HSEsol predicts that the (110) surface of Mn2Fe3Pd3Ni2 in P4mm (7.6 Å film) (remark: not the ground state) has an electronic density of states near the Fermi level (within about 0.2 eV) of 0.331 states/eV per atom, a spin polarisation of the electronic states near the Fermi level of -22.30 % and a largest atomic spin magnetic moment of 4.542 Bohr magnetons. DFT-PBEsol gives SrAu4CuGa2 in R-3m an electronic density of states near the Fermi level (within about 0.2 eV) of 0.391 states/eV per atom, a modulus of rigidity (Hill average) of 24.88 GPa, a modulus of elasticity (Hill average) of 67.94 GPa, an elastic stiffness coefficient c11 of 151.8 GPa, an elastic stiffness coefficient c12 of 82.88 GPa and an elastic stiffness coefficient c13 of 57.55 GPa. DFT (LDA) gives the (10-10) surface of Ni6Ge2Si in P-62m (22.2 Å film) an electronic density of states near the Fermi level (within about 0.2 eV) of 0.440 states/eV per atom. r2SCAN+D3(BJ) gives CaZr4Zn5 in P4/mmm an electronic density of states near the Fermi level (within about 0.2 eV) of 0.346 states/eV per atom. DFT-PBEsol gives a (10-10) surface slab of Ti3In (ca. 10 Å thick, outermost indium exchanged for aluminum) an electronic density of states near the Fermi level (within about 0.2 eV) of 1.478 states/eV per atom, a spin polarisation of the electronic states near the Fermi level of 4.72 % and a largest atomic spin magnetic moment of 0.514 Bohr magnetons. DFT-PBEsol predicts that a (1 1 0)-oriented Co3In2O8 surface in C2/m (14.8 Å thin film) has an electronic density of states near the Fermi level (within about 0.2 eV) of 0.536 states/eV per atom, a spin polarisation of the electronic states near the Fermi level of -66.88 % and a largest atomic spin magnetic moment of 1.629 Bohr magnetons. DFT-PBEsol gives a (0001)-oriented Pd8AuSn6 surface in R-3 (10.9 Å thin film) (remark: doubtful) an electronic density of states near the Fermi level (within about 0.2 eV) of 0.413 states/eV per atom. hybrid DFT (HSE06) gives the (100) surface of Nb8Mo in I4/mmm (9.8 Å film) an electronic density of states near the Fermi level (within about 0.2 eV) of 0.831 states/eV per atom. HISS gives a (1 1 0)-oriented Ti5Zn4Al surface in P4/mmm (7.9 Å thin film) an electronic density of states near the Fermi level (within about 0.2 eV) of 0.314 states/eV per atom, a spin polarisation of the electronic states near the Fermi level of -16.83 % and a largest atomic spin magnetic moment of 1.579 Bohr magnetons. WC gives a (1 0 0)-oriented PtAg3 surface in I4/mmm (6.1 Å thin film) an electronic density of states near the Fermi level (within about 0.2 eV) of 0.296 states/eV per atom. DFT (r2SCAN) predicts that the (10-10) surface of BaPd2Ga in P63/mmc (7.6 Å film) (remark: doubtful) has an electronic density of states near the Fermi level (within about 0.2 eV) of 0.629 states/eV per atom. r2SCAN+SOC predicts that the (110) surface of Hf5Ru4In in P4/mmm (9.0 Å film) has an electronic density of states near the Fermi level (within about 0.2 eV) of 0.616 states/eV per atom. DFT (r2SCAN) predicts that a (1 1 0)-oriented BaSr4Ca surface in P4/mmm (10.0 Å thin film) (remark: doubtful: the cells may differ in a second way, such as a distortion that only some of them made, so their differences needn't come from the stated change) has an electronic density of states near the Fermi level (within about 0.2 eV) of 1.434 states/eV per atom. hybrid DFT (HSE06) gives MgSc5Ni4 in P4/mmm an electronic density of states near the Fermi level (within about 0.2 eV) of 0.531 states/eV per atom. DFT (r2SCAN) predicts that a (10-10)-oriented La2Ir surface in P-3m1 (10.9 Å thin film) has an electronic density of states near the Fermi level (within about 0.2 eV) of 0.964 states/eV per atom. DFT (r2SCAN) predicts that Sc3HfPd4 in R-3m has an electronic density of states near the Fermi level (within about 0.2 eV) of 0.659 states/eV per atom. DFT-PBEsol predicts that BaCuSn in P4/nmm has an electronic density of states near the Fermi level (within about 0.2 eV) of 0.614 states/eV per atom, a modulus of rigidity (Hill average) of 16.82 GPa, a modulus of elasticity (Hill average) of 43.55 GPa, an elastic stiffness coefficient c11 of 82.20 GPa, an elastic stiffness coefficient c12 of 18.78 GPa and an elastic stiffness coefficient c13 of 19.19 GPa. HSEsol gives a (1 0 0)-oriented SrRhSn surface in P4/nmm (13.4 Å thin film) an electronic density of states near the Fermi level (within about 0.2 eV) of 0.430 states/eV per atom. WC gives TaIr5 in Cmmm an electronic density of states near the Fermi level (within about 0.2 eV) of 0.605 states/eV per atom. DFT (LDA) gives Zr4NiCu in I422 an electronic density of states near the Fermi level (within about 0.2 eV) of 1.086 states/eV per atom. DFT-PBEsol gives a (1 1 0)-oriented Pd8Al2Sb surface in C2/m (11.6 Å thin film) an electronic density of states near the Fermi level (within about 0.2 eV) of 0.404 states/eV per atom. DFT (r2SCAN) predicts that a (11-20)-oriented CoCu2 surface in P-6m2 (4.9 Å thin film) has an electronic density of states near the Fermi level (within about 0.2 eV) of 0.460 states/eV per atom and a largest atomic spin magnetic moment of 2.095 Bohr magnetons. r2SCAN+rVV10 predicts that Ni2Cu7 in P-31m has an electronic density of states near the Fermi level (within about 0.2 eV) of 0.501 states/eV per atom. hybrid DFT (HSE06) predicts that a (10-10) surface slab of Y2RhGa3 (with a thickness of about 14 Å, orientation given in the ordered crystal's own axes) has an electronic density of states near the Fermi level (within about 0.2 eV) of 0.335 states/eV per atom. DFT (r2SCAN) gives a (1 0 1)-oriented Ti4VGa5 surface in P4/mmm (8.1 Å thin film) (remark: doubtful) an electronic density of states near the Fermi level (within about 0.2 eV) of 0.497 states/eV per atom, a spin polarisation of the electronic states near the Fermi level of 36.99 % and a largest atomic spin magnetic moment of 1.565 Bohr magnetons. DFT-PBEsol predicts that a (1 1 0)-oriented V2CrCo surface in P4/mmm (8.1 Å thin film) has an electronic density of states near the Fermi level (within about 0.2 eV) of 1.081 states/eV per atom, a spin polarisation of the electronic states near the Fermi level of 1.96 % and a largest atomic spin magnetic moment of 0.304 Bohr magnetons. HSE03 predicts that Rb2NbBr2I4 in C2/m (remark: doubtful: a missing or small moment may come from starting with too little spin, or none) has an electronic density of states near the Fermi level (within about 0.2 eV) of 0.479 states/eV per atom. DFT (r2SCAN) predicts that Au2SnSb2 in R-3m has an electronic density of states near the Fermi level (within about 0.2 eV) of 0.445 states/eV per atom. hybrid DFT (HSE06) gives a (0001) surface slab of CrAl3 (~9 Å thick) an electronic density of states near the Fermi level (within about 0.2 eV) of 0.341 states/eV per atom, a spin polarisation of the electronic states near the Fermi level of -37.98 % and a largest atomic spin magnetic moment of 3.625 Bohr magnetons. DFT-PBEsol predicts that TaNbVW in F-43m has an electronic density of states near the Fermi level (within about 0.2 eV) of 1.220 states/eV per atom and an average Fermi velocity of 5.208 10⁵ m/s. r2SCAN+SOC predicts that ErTiSi in P4/nmm has an electronic density of states near the Fermi level (within about 0.2 eV) of 1.335 states/eV per atom, a largest atomic spin magnetic moment of 2.600 Bohr magnetons and a maximum absolute local orbital moment of 2.254 Bohr magnetons. Experimentally, it has an ordered moment of 8.4 μB (for Er, give or take 0.5, at 2 K, by neutron diffraction, on a powder). hybrid DFT (HSE06) gives a (0001) surface slab of CrPd3Cu3 (thickness ≈ 11 Å, indices referred to the ordered cell, Mn substituted for the outermost Cr) (remark: doubtful: the cells may be in different spin or electronic states, so their differences needn't come from the stated change) an electronic density of states near the Fermi level (within about 0.2 eV) of 0.227 states/eV per atom, a spin polarisation of the electronic states near the Fermi level of 30.57 % and a largest atomic spin magnetic moment of 4.428 Bohr magnetons.